Computed values

Formula  Symmetry  Case  Functional  Remark  Result  observed
La$_{3}$CuO$_{6}$  P2/m  -  r2SCAN+U  -  bulk modulus 128 GPa  -
CaSiS3  C2/c  -  r2SCAN+rVV10  -  mean atomic volume 22.6 A^3/atom  -
LiMg$_{2}$Hf$_{2}$TaN$_{6}$  Fddd  -  r2SCAN  -  decomposition energy (negative if stable) 12 meV atom⁻¹  -
Ti$_{3}$Au$_{2}$B$_{4}$  P$\bar{3}$m1  -  r2SCAN  -  lowest intraband plasma frequency over all polarization directions 2.46 eV; highest Drude plasma frequency along any direction 2.96 eV; ω$_{p}$ (E ∥ a) 2.96 eV; b-axis plasma energy ħω_p 2.96 eV; unscreened plasma frequency along c 2.46 eV; v$_{F}$ (rms) 3.19 10⁵ m/s  -
(1 1 1)-oriented Ni$_{2}$B surface  Fm$\bar{3}$m  ISPIN = 1  r2SCAN  -  workfunction 4.63 eV  -
Zn$_{2}$Pt$_{3}$O$_{8}$  P4$_{3}$32  -  r2SCAN  -  bulk modulus 143 GPa  -
Th$_{6}$PtCd$_{2}$  P$\bar{6}$2m  -  r2SCAN  -  bulk modulus 67 GPa  -
Tl$_{2}$S$_{3}$  R$\bar{3}$m  -  r2SCAN+rVV10  -  bulk modulus 41 GPa  -
(1 1 2)-oriented CsAlAs$_{4}$ surface  Pnma  -  r2SCAN  -  specific surface energy 0.50 J/m²  -
YNb$_{3}$O$_{6}$  P6$_{3}$/mcm  -  r2SCAN  -  theoretical density 6.03 g/cc; decomposition energy (negative if stable) -27 meV atom⁻¹; cohesive energy (E$_{coh}$) 7.04 eV per atom  -
TiWC$_{2}$  R3m  species: O2  r2SCAN  -  energy release (−ΔE) on reactive uptake of O$_{2}$ 7.90 eV per molecule; first-step gravimetric O$_{2}$ capacity 4.2 %  -
NaPb$_{2}$BiS$_{4}$  P2/m  neutral Pb vacancy, at the Pb-rich extreme  r2SCAN+rVV10  -  E$_{form}$ 1.85 eV  -
SiC  P6$_{3}$  -  r2SCAN, averaged at 300 K, over all directions  -  average effective mass of holes 0.68 m_e  SiC (6H, P63mc): hole mass 1 m_e (p-type, Hall measurements)
hexagonal MnPtGa  P63/mmc  -  r2SCAN  -  formation energy from the elements -0.66 eV per atom  -
(1 0 0)-oriented La$_{3}$Bi$_{5}$O$_{12}$ surface  I$\bar{4}$3m  -  r2SCAN  -  specific surface energy 0.72 J/m²  -
GeAs  Cmc21  -  r2SCAN  -  mean atomic volume 26.2 A^3/atom  -
Lu2MoO6  C2/c  (110) surface  r2SCAN  -  VBM depth below vacuum 7.90 eV  -
Nb5Co  Cmmm  -  r2SCAN  -  mean atomic volume 16.6 A^3/atom  -
Li$_{8}$Sr$_{3}$Ca$_{3}$Si$_{4}$N$_{12}$  P2  -  r2SCAN  -  formation energy from the elements -1.10 eV per atom  -
Ga2Ti2O7  P21/c  (001) surface  r2SCAN  -  specific surface energy 0.80 J/m²  -
HfN  P6$_{3}$/mmc  -  PBEsol  -  theoretical density 14.00 g/cc; decomposition energy (negative if stable) -67 meV atom⁻¹; DOS at the Fermi level 0.12 per eV per atom  HfN (cubic, Fm-3m): density 13.94 g/cm³ (theoretical density)
Li$_{6}$Zr$_{2}$O$_{7}$  C2/c  -  r2SCAN  -  mean atomic volume 10.4 A^3/atom  volume 10.46 Å³/atom (diffraction)
Cu(NO$_{3}$)$_{2}$  P2$_{1}$/c  -  r2SCAN+rVV10  the magnetic order is undecided  maximum local magnetic moment 0.64 μB; saturation magnetization 0.11 T; energy of the lowest non-ferromagnetic order relative to the ferromagnetic state 0.0 meV per magnetic atom  -
Mg$_{7}$Cu$_{8}$CdP$_{8}$  P$\bar{4}$m2  -  r2SCAN  -  theoretical density 4.38 g/cc; decomposition energy (negative if stable) 130 meV atom⁻¹; cohesive energy (E$_{coh}$) 3.30 eV per atom  -